DFT results

Ga₄N₃P in P3m1 | rev-vdW-DF2 | cell volume per atom: 13.6 Å3/atom
ytterbium cobalt germanide (YbCo₂Ge₂) in I4/mmm | r2SCAN | cell volume per atom: 15.5 Å3/atom
InGa3As2Sb2 in Amm2, at 6 GPa | PBEsol+D3 | cell volume per atom: 24.9 Å3/atom
TiSiC2 in R3m, +2% biaxial strain in the (0001) plane | r²SCAN+D3(BJ) | cell volume per atom: 11.9 Å3/atom
LaAgAl6 in P4/mmm | r²SCAN-L | cell volume per atom: 20.2 Å3/atom
cesium silver antimonide (Cs₂AgSb) in Cmcm | Hartree-Fock | cell volume per atom: 51.1 Å3/atom
Sr2CuInO3S in P4/nmm, -0.8% biaxial strain in the (001) plane | r²SCAN+D3(BJ)-ATM | cell volume per atom: 15.9 Å3/atom
Cu2SnTe3 in Imm2, -1.6% biaxial strain in the (001) plane | PBEsol | cell volume per atom: 27.6 Å3/atom
intermetallic TaPt in Pmma, -2% uniaxial strain along [001] | EAM (force field) (remark: doubtful: it relaxed to a cell whose proportions differ from the given one's by over 8%) | cell volume per atom: 16.6 Å3/atom
lead bismuth titanium oxide (PbBi₂TiO₆) in R3 | AM05 | cell volume per atom: 15.1 Å3/atom
HgMg3TeSe3 in R3m | r2SCAN | cell volume per atom: 28.7 Å3/atom
Rb₂LaBiTe₃S in Pm | PET-OMAD-S (machine-learned potential) | cell volume per atom: 36.4 Å3/atom
Sn₇Ge₄Si in P3m1, +2.4% biaxial strain in the (0001) plane | GFN1-xTB (tight binding) | cell volume per atom: 30.0 Å3/atom
niobium ruthenium arsenide (NbRuAs) in F4̄3m | r2SCAN | cell volume per atom: 17.4 Å3/atom
Mg₂Cd₃Se₃Te₂ in R3m, -1.2% uniaxial strain along [0001] | PBEsol | cell volume per atom: 29.6 Å3/atom
LaIrSiN in P4/nmm | HSE06 | cell volume per atom: 16.4 Å3/atom
orthorhombic zinc germanium nitride in Pna2₁, -2% uniaxial strain along [100] | PET-MAD-S 1.6 (machine-learned potential) | cell volume per atom: 11.2 Å3/atom [experiment: unstrained ZnGeN2 (Pna21): volume = 11.40 Å³/atom (diffraction)]
rubidium hexachlorotitanate in P3̄m1 | PBEsol | cell volume per atom: 26.6 Å3/atom [experiment: Rb2TiCl6 (Fm-3m): volume = 27.13 Å³/atom (diffraction)]
HfPt₂S₄Se₂ in P3̄m1 | r²SCAN+rVV10 | cell volume per atom: 21.1 Å3/atom
Cs₄Mg₂Cd₂As₃P in Fmm2 | HSE06 | cell volume per atom: 31.4 Å3/atom
indium cobalt nickel antimonide (In₂CoNiSb₂) in R3m | N12 | cell volume per atom: 19.1 Å3/atom
intermetallic ReRh₂ in Cmcm, at 2.5 GPa | r2SCAN | cell volume per atom: 13.8 Å3/atom
intermetallic LiHfPtTl in F4̄3m | PET-OMAD-S (machine-learned potential) | cell volume per atom: 17.0 Å3/atom
chalcopyrite zinc tin arsenide | r2SCAN | cell volume per atom: 25.3 Å3/atom [experiment: volume = 25.04 Å³/atom (diffraction)]
Ga₄SnSb₂Te in I4̄2m, at 8 GPa | r2SCAN | cell volume per atom: 26.0 Å3/atom
SnHg₄Se₂Te₃ in R3m | r2SCAN | cell volume per atom: 27.0 Å3/atom
Sc2B2O4SeS in Cm | SevenNet-0 (machine-learned potential) | cell volume per atom: 17.0 Å3/atom
ThCr2Si2-type SrCo₂Si₂, +0.5% biaxial strain in the (001) plane | MACE-MPA-0 (machine-learned potential) | cell volume per atom: 16.8 Å3/atom
barium strontium iron sulfide (BaSrFe₂S₆) in Fm3̄m | HSE12s (remark: doubtful) | cell volume per atom: 21.6 Å3/atom
intermetallic MgSc₂In in Fm3̄m | LDA | cell volume per atom: 20.8 Å3/atom
Cu2ZnSnS2TeSe in Cm | HSE06 | cell volume per atom: 23.0 Å3/atom
Ba2Sn3O8 in C2/m, -0.75% biaxial strain in the (001) plane | r²SCAN+D3(BJ)-ATM | cell volume per atom: 16.0 Å3/atom